1T-platinum disulfide (space group P-3m1) / rev-vdW-DF2 / V/N 18 Å³/atom [experiment: volume 18.26 Å³/atom (diffraction)]
orthorhombic zirconium titanate (space group Cmmm), uniaxially strained by +1.5% along [001] / DFT (LDA) / longest Zr bond length in the first coordination shell 2.083 Å / mean transverse normal strain -0.505 %
tetragonal lead tin selenide (PbSn4Se5) (space group I4/mmm), biaxial ε∥ = -0.8%, (001) plane / LAK / V/N 30 Å³/atom
K3Ta2NbO9 (space group P4/mmm), +2% biaxial strain in the (110) plane, other dimensions held / DFT (PBEsol) / elastic strain energy 13.90 meV atom⁻¹ / average in-plane stress (tensile positive) 8.605 GPa
orthorhombic InBAl2P4 (space group Pmm2) / DFT (PBEsol) / formation energy per atom -0.3 eV per atom
CaAl2Si2-type BaMg2As2 (space group P-3m1) / RPBE / theoretical band gap 1.2 eV
B2 TiNi / DFT (PBEsol) / unit-cell parameter a 2.967 Å / ρ 6.772 g cm⁻³ / average nearest-neighbor distance 2.570 Å [experiment: a = 3.015 Å (B2, 298 K), density 6.5 g/cm³ (β)]
tetragonal HfGeSi2O8 (space group I-4m2), using the HfSnSi2O8 cell parameters / DFT (PBE) / hole effective mass mh* harmonically averaged over directions 2.590 m_e
tetragonal silver scandium fluoride (AgScF4) (space group P4/mmm) / DFT (PBEsol) / V/N 17 Å³/atom
LaCuOSe (space group P4/nmm), +2% uniaxial strain along [100] / DFT (LDA) / theoretical band gap 1.5 eV [experiment: unstrained LaCuOSe (P4/nmm): band gap 2.8 eV (direct)]
rhombohedral AuNaClBr (space group R3m) / MACE-MPA-0 (machine-learned potential) / compression modulus 23 GPa
trigonal indium gallium aluminum nitride (In3GaAl2N6) (space group P3m1) / optB88-vdW (remark: doubtful: it includes the strain energy of another functional's geometry) / formation energy per atom -0.5 eV per atom
monoclinic lanthanum rhenium oxide (La3Re2O10) (space group C2/m), biaxial ε∥ = -0.75%, (001) plane / DFT (PBE) (remark: doubtful: the average over energy may be far from the value at the Fermi level itself, and can even change the other way) / DOS near EF (about ±0.4 eV) 0.186 states/eV per atom
magnesium mercury bromide (MgHgBr4), free-standing 2D crystal / DFT (r2SCAN) / electron affinity χ 4.8 eV
tetragonal SnSi3Ge4 (space group I-42m), sheared by +3.6% between the [001] and [110] axes / DFT (r2SCAN) (remark: without LO-TO splitting) / highest phonon wavenumber at q = 0 (without LO–TO splitting) 410 cm-1
monoclinic Ga7BN8 (space group Pm) / HSE06@PBE / theoretical band gap 3.6 eV
SiO2 (space group Fd-3m) / GW (G0W0@PBEsol) / theoretical band gap 8.6 eV [experiment: SiO2 (phase not stated): band gap 9.0 eV (300 K)]
rocksalt strontium oxide (space group Fm-3m) / GW (G0W0@PBE) / theoretical Eg^dir 5.242 eV [experiment: smallest direct gap 5.79 eV (NaCl type, single crystal, 2 K, direct gap at X point)]
rocksalt silver fluoride, uniaxially strained by +1.2% along [001] / optB88-vdW / V/N 16 Å³/atom [experiment: unstrained AgF (Fm-3m): volume 14.89 Å³/atom (diffraction)]
monoclinic ZrSi3O8 (space group P2/m) / DFT (PBE) / frequency of the lowest Γ-point optical mode (negative values denote imaginary frequencies) 139.1 cm-1
rocksalt sodium bromide / DFT (PBE) / electron effective mass 0.32 m_e
tetragonal zinc selenide (space group P4/nmm), biaxial ε∥ = -3%, (001) plane / HSE06+D3(BJ) / theoretical Eg^dir 2.629 eV [experiment: unstrained ZnSe (F-43m): band gap 2.67 eV (300 K, direct)]
diamond (carbon), uniaxially strained by -1.5% along [110], zero transverse strain / SevenNet-0 (machine-learned potential) / elastic strain energy 3.286 meV atom⁻¹ / σ_uniaxial (tensile > 0) -12.55 GPa
hexagonal Co3Ti3Ge2Si (space group P-6), biaxial ε∥ = +1.5%, (10-10) plane / WC / DOS near EF (about ±0.2 eV) 0.761 states/eV per atom